[B3LYP] diaspore (aluminum oxyhydroxide) (space group Pnma): a-axis length = 9.478 Å, b = 2.861 Å, c-axis lattice parameter = 4.454 Å [measured: a = 9.421, b = 2.845, c = 4.401 Å (diffraction, on the paper's own axes)]
[vdW-DF-cx] NaCl-type rubidium bromide: TO phonon frequency at Γ = 87.3 cm⁻¹ [measured: zone-centre TO phonon = 2.64 THz, or 88.1 cm⁻¹ (NaCl type, infrared absorption)]